Calculated properties

NaCl-type AgF by GGA-PBEsol → atomic volume 14.5 Å3/atom; vs lab value: volume 14.89 Å³/atom (diffraction)
B20 RuSi, (001) in-plane biaxial strain of -0.75% by GGA-PBEsol → atomic volume 12.8 Å3/atom
ZrTiO4 (Pmmm), +1% uniaxial strain along [001] by rigid-ion Morse (force field) → atomic volume 11.8 Å3/atom
Ga2AlAs3 (Imm2, no. 44), (001) in-plane biaxial strain of +2% by SevenNet-l3i5 (machine-learned potential) → atomic volume 24.2 Å3/atom
Sb2POBr (P4/nmm, no. 129) by SevenNet-0 (machine-learned potential) → atomic volume 24.0 Å3/atom
ScPS4 (I-4, no. 82) by TPSS → atomic volume 24.2 Å3/atom
TaNb2WC2 (P3m1, no. 156), (0001) in-plane biaxial strain of -2% by GGA-PBE → atomic volume 13.3 Å3/atom
fluorite-type CoSi2 by GFN1-xTB (tight binding) → atomic volume 13.7 Å3/atom; vs lab value: volume 12.87 Å³/atom (diffraction)